Formula & Space group & System & Method & Remark & Theoretical bandgap energy [eV] & experiment \\
\hline
MgGeAs₂ & I4̄2d, No. 122 & - & r2SCAN0 & - & 2.36 & - \\
WTe₂ & P6̄m2, No. 187 & - & HSE06 & - & 1.31 & WTe2 (1T' monolayer, Pmn21): band gap 0.06 eV (monolayer, film, ARPES) \\
InPdTi & Cmcm, No. 63 & - & HSE06 & - & 0.00 & - \\
Mo₅W₂Ta & I4/mmm, No. 139 & - & HISS & - & 0.00 & - \\
IrScSi & P6̄2m, No. 189 & - & MS1 & - & 0.00 & - \\
AlGaB₂N₄ & Pm, No. 6 & - & LDA & - & 3.70 & - \\
ZnMgO₂ & P4/nmm, No. 129 & -1% equibiaxial strain in (001) & rSCAN & - & 2.66 & Mg0.5Zn0.5O (alloy): band gap 4.5 eV (film) \\
K2ScSbTe3S & Pm & -2.4% uniaxial strain along [001] & HSE06 & - & 1.90 & - \\
Y₄S₃O₄ & Amm2, No. 38 & - & optB88-vdW & - & 2.10 & - \\
cubic GeTe & Fm3̄m, No. 225 & - & r2SCAN+rVV10 & doubtful: the gap is so narrow that the bands may be crossed or inverted & 0.11 & GeTe (R3m): optical gap 0.8 eV (crystalline, approximate absorption edge, probably Burstein-shifted above the true gap) \\
Ir₃Rb₂CsS₆ & Cm, No. 8 & +2% equibiaxial strain in (001), other strain components zero & DD-RSH-CAM & - & 2.68 & - \\
NiGeN₂ & P6₃/mmc, No. 194 & - & SCAN & - & 0.00 & - \\
HgMgNa₂F₆ & R3, No. 146 & +0.5% [11̄00] uniaxial strain & HSEsol & - & 4.91 & - \\
SrCoF6 & R-3m & +2.25% uniaxial strain along [1-100], other dimensions held & PBEsol & - & 0.00 & - \\
Ta3Zr3CN2 & P3m1 & - & HSE06 & - & 0.00 & - \\
Nb₄B₂SnTe & P6̄m2, No. 187 & +2.4% [112̄0] uniaxial strain, lateral dimensions fixed & PBEsol & - & 0.00 & - \\
W₂TaS₄ & C2/m, No. 12 & - & r2SCAN & - & 0.00 & - \\
Ni₇Rh & Fm3̄m, No. 225 & - & PBEsol+DMFT & - & 0.00 & - \\
Al₂TiSr₃O₉ & P3̄m1, No. 164 & - & HSE06 & - & 0.00 & - \\
SrRhSn & P4/nmm & - & HSE06 & - & 0.00 & - \\
IrPTe & Pmn21 & - & HSE06 & - & 0.96 & - \\
MnZnO₃ & R3̄, No. 148 & - & AM05 & - & 1.06 & - \\
full-Heusler SnRu₂Zr & - & +0.5% equibiaxial strain in (001) & HSE06 & doubtful & 0.42 & - \\
Y4Al3GaO12 & P-1 & - & mBJ & - & 6.89 & - \\
damiaoite (In₂Pt) & - & - & HSEsol & - & 0.00 & - \\
GaPGeS & P3m1, No. 156 & - & r2SCAN+D3(BJ) & - & 1.18 & - \\
PbZnSe2 & Pmn21 & - & LDA & - & 1.08 & - \\
CaBa₅Si₂O₂ & Imm2, No. 44 & - & PBEsol & - & 0.00 & - \\
W₂Nb₃TaC₃ & P3m1, No. 156 & - & HSE06 & - & 0.00 & - \\
AlScSi₂O₇ & C2, No. 5 & in the unit cell of LuAlSi₂O₇ & HSE06 & - & 6.25 & - \\
AlNiAgTi & F4̄3m, No. 216 & in the unit cell of TiRhNiAl & PBEsol & - & 0.00 & - \\
GaB₂N₂As & P3m1, No. 156 & in the unit cell of GaB₂N₂P & r2SCAN+rVV10 & - & 0.00 & - \\